NbP [No. 109], pressure: 5 GPa
functional: MACE-MPA-0 (machine-learned potential)
atomic volume: 15.2 A^3/atom

Li₅TiNAs₂ [No. 123]
functional: MACE-MPA-0 (machine-learned potential)
atomic volume: 13.9 A^3/atom

Th₂AsPTe₂ [No. 115]
functional: DFT-r2SCAN
atomic volume: 27.2 A^3/atom

scheelite-type NaO₄I
functional: MACE-MPA-0 (machine-learned potential)
atomic volume: 16.0 A^3/atom
expt.: volume = 14.18 Å³/atom (diffraction)

Te₃MoO₁₂ [No. 148], ε_biax = +0.5% in the (0001) plane
functional: PET-OMat-S (machine-learned potential)
atomic volume: 12.8 A^3/atom

TiGeO₄ [No. 65]
functional: PBE+U
atomic volume: 10.3 A^3/atom

In₃As₂Sb [No. 156]
functional: DFT (LDA)
atomic volume: 29.6 A^3/atom

InGaO3 [R3c]
functional: MS2
atomic volume: 11.0 A^3/atom
expt.: InGaO3 (P63/mmc): volume = 11.42 Å³/atom (diffraction)